According to r2SCAN, RhAl (P213) has a root-mean-square Fermi velocity of 2.97 10⁵ m/s, a plasma frequency along a of 1.36 eV, a plasma frequency along b of 1.36 eV and a plasma frequency along c of 1.36 eV.

According to r2SCAN, La2CuScO6 (P21/c) has a net moment of 0.00 μB per atom.

According to r2SCAN, RbSc$_{4}$Zr$_{3}$N$_{8}$ (P2/m) has a bulk modulus of 180 GPa.

At the r²SCAN+rVV10 level, the (100) surface of Li3IrPd4Cd4In4 (P-43m) shows a surface energy of 1.33 J/m².

At the r2SCAN level, the (0001) Pt$_{2}$Al$_{3}$ surface (P$\bar{3}$m1) shows a work function of 4.30 eV.

At the r2SCAN level, Ti$_{2}$BN (P6$_{3}$mc) shows a density of 4.91 g/cm³, an energy above competing phases of 68 meV/atom, a cohesive energy of 6.48 eV/atom and a states at Fermi level of 0.48 per eV per atom.

According to LDA, a neutral O-site vacancy in K$_{5}$Ba$_{3}$Bi$_{4}$Hf$_{4}$O$_{24}$ (P$\bar{4}$3m) (μ_O at the O-rich limit) has a defect formation energy of 0.75 eV.

According to DD-r²SCANH with spin-orbit coupling, Ca4Au2Se3 (P-3m1) has a calculated band gap of 1.37 eV.

At the r²SCAN+rVV10 level, the (101) surface of Pd6B (C2/c) shows a work function of 5.14 eV.

At the r2SCAN level, SrLa3Cr4O12 (Cm) shows a density of 6.51 g/cm³, an energy above competing phases of 0 meV/atom, a cohesive energy of 6.15 eV/atom and a states at Fermi level of 0.26 per eV per atom.

At the r2SCAN level, Mg$_{31}$Zn$_{8}$RuO$_{40}$ (P4/m) shows a volume of 9.4 Å³ per atom.

According to r2SCAN, HfTeO$_{5}$ (P$\bar{1}$) has a shear modulus of 75 GPa and a Young's modulus of 187 GPa.

According to r²SCAN+rVV10, PbBiTe2 (R-3m) has an energy of formation of -0.23 eV per atom.

At the r²SCAN+rVV10 level, BeGeTeO6 (P42nm) shows a net moment of 0.00 μB per atom.

According to r2SCAN, the (30$\bar{3}$1) CaRh$_{3}$Ga$_{2}$ surface (P6/mmm) has a work function of 4.08 eV.

According to r²SCAN+rVV10, Zr$_{5}$Pb$_{3}$ (P6$_{3}$/mcm) has a volume of 23.4 Å³ per atom. As measured, it has a volume of 23.04 Å³/atom (diffraction).